Calculated properties

* CaYCd<sub>2</sub> in Fm-3m, cubic: r2SCAN+SOC volume 26.6 Å³/atom
* Al<sub>3</sub>NP<sub>2</sub> in P6<sub>3</sub>mc, hexagonal: PET-MAD-S 1.6 (machine-learned potential) volume 16.9 Å³/atom
* Ti<sub>3</sub>Zn<sub>2</sub>In in P4/mmm, tetragonal: SevenNet-0 (machine-learned potential) (remark: without LO-TO splitting) highest zone-center phonon frequency 233 cm-1
* Cs<sub>2</sub>CaMgAs<sub>2</sub> in P-4m2, tetragonal: HISS computed band gap 2.14 eV
* LaHfNbO6 in P-31c: SevenNet-l3i5+D3(BJ) (machine-learned potential) lowest optical phonon at the zone centre (negative if imaginary) 68.12 cm⁻¹
* NaCrTiS<sub>4</sub> in Cm, monoclinic, at 2.5 GPa: PBEsol+DMFT computed band gap 0.78 eV
* Y<sub>3</sub>HfAl<sub>8</sub> in P3m1, trigonal: r2SCAN density of states within about 0.4 eV of the Fermi level 0.459 states/eV per atom
* Zr<sub>2</sub>NiP in Amm2, orthorhombic: HSE06 volume 16.5 Å³/atom
* CaLaBiTe in R3m, rhombohedral: PBEsol volume 33.6 Å³/atom
* Ga<sub>7</sub>P<sub>2</sub>As<sub>2</sub>Sb<sub>3</sub> in R3m, rhombohedral: SevenNet-l3i5 (machine-learned potential) lowest optical phonon at the zone centre (negative if imaginary) 27.95 cm⁻¹
* WTi3SSe7 in P3m1: rev-vdW-DF2 density of states within about 0.4 eV of the Fermi level 0.397 states/eV per atom
* MgY<sub>3</sub>N in Pm-3m, cubic: PBEsol lowest optical phonon at the zone centre (negative if imaginary) 118.5 cm⁻¹
* Fe<sub>3</sub>Ge in Pm-3m, cubic, -0.8% biaxial strain in the (001) plane: r2SCAN volume 12.2 Å³/atom; vs observed: unstrained Fe3Ge (P63/mmc): volume 12.21 Å³/atom (diffraction)
* LiNbO3-type MgTiO<sub>3</sub> in R3c, rhombohedral: PBEsol (remark: without LO-TO splitting) highest zone-center phonon frequency 780 cm-1; vs observed: MgTiO3 (R-3): highest zone-centre phonon 714 cm⁻¹ (powder, 293 K, Raman spectroscopy)
* ordered CdGeAs<sub>0.5</sub>P<sub>1.5</sub> in C2, monoclinic: DD-r2SCANH computed smallest direct gap 1.353 eV
* Y<sub>2</sub>Pt<sub>3</sub>PdGa<sub>2</sub> in P3m1, trigonal: TPSS density of states within about 0.2 eV of the Fermi level 0.499 states/eV per atom
* ordered AgI<sub>0.75</sub>Br<sub>0.25</sub> in I-42m, tetragonal: SevenNet-0 (machine-learned potential) volume 35.3 Å³/atom
* PtCoO<sub>2</sub> in R-3m, rhombohedral, +0.75% shear strain between [0001] and [11-20]: HSE06 density of states within about 0.2 eV of the Fermi level 0.063 states/eV per atom, energy relative to the unstrained cell 0.162 meV/atom, shear stress 0.681 GPa
* BaMg<sub>2</sub>AsSb in P3m1, trigonal: PBEsol volume 29.1 Å³/atom
* In<sub>3</sub>Al<sub>2</sub>AsN<sub>2</sub>P<sub>2</sub> in Cm, monoclinic: HISS+SOC (remark: doubtful: the gap is so narrow that the bands may be crossed or inverted) computed smallest direct gap 0.059 eV
* Na5Al2 in R-3m: BEEF-vdW density of states within about 0.2 eV of the Fermi level 0.502 states/eV per atom
* OsNO2F6 in Cmmm, at 6 GPa: rVV10 lowest optical phonon at the zone centre (negative if imaginary) -56.03 cm⁻¹
* ordered Zr<sub>0.5</sub>Ti<sub>1.5</sub>Mo<sub>3</sub>Cr in R3m, rhombohedral: PBEsol density of states within about 0.4 eV of the Fermi level 0.701 states/eV per atom, shear modulus (Hill average) 66.33 GPa, Young's modulus (Hill average) 179.7 GPa, elastic constant C11 311.2 GPa, elastic constant C12 165.7 GPa, elastic constant C13 154.7 GPa
* ordered Hg<sub>0.2</sub>Cd<sub>0.8</sub>Se<sub>0.8</sub>Te<sub>0.2</sub> in Imm2, orthorhombic: AM05 (remark: doubtful: it includes the strain energy of another functional's geometry) formation energy -0.46 eV/atom